| Formula | Symmetry | Case | measured | Method | Cell volume per atom [Å³/atom] |
|---|---|---|---|---|---|
| tetragonal ScYN2 | P-4m2 | - | - | DFT (LDA) | 15.5 |
| zinc-blende ZnS | - | at 12 GPa | ZnS (F-43m) at ambient pressure: volume = 20.51 Å³/atom (diffraction) | Stillinger-Weber (force field) | 18.2 |
| cubic potassium bromide | Pm-3m | - | KBr (Fm-3m): volume = 35.94 Å³/atom (diffraction) | DFT-PBE | 32.7 |
| D022 titanium trialuminide | - | - | - | DFT-r2SCAN | 15.6 |
| antifluorite Li2Se | Fm-3m | -1% biaxial strain in the (111) plane | unstrained Li2Se (Fm-3m): volume = 18.05 Å³/atom (diffraction) | MS2 | 17.4 |
| monoclinic Mo3Ti | P2/m | - | - | EAM (force field) | 16.1 |
| Hf | Fm-3m | - | Hf (P63/mmc): volume = 22.38 Å³/atom (diffraction) | DFT-PBE | 22.6 |
| MgInAlO4 | R3m | - | - | DFT-PBEsol | 11.2 |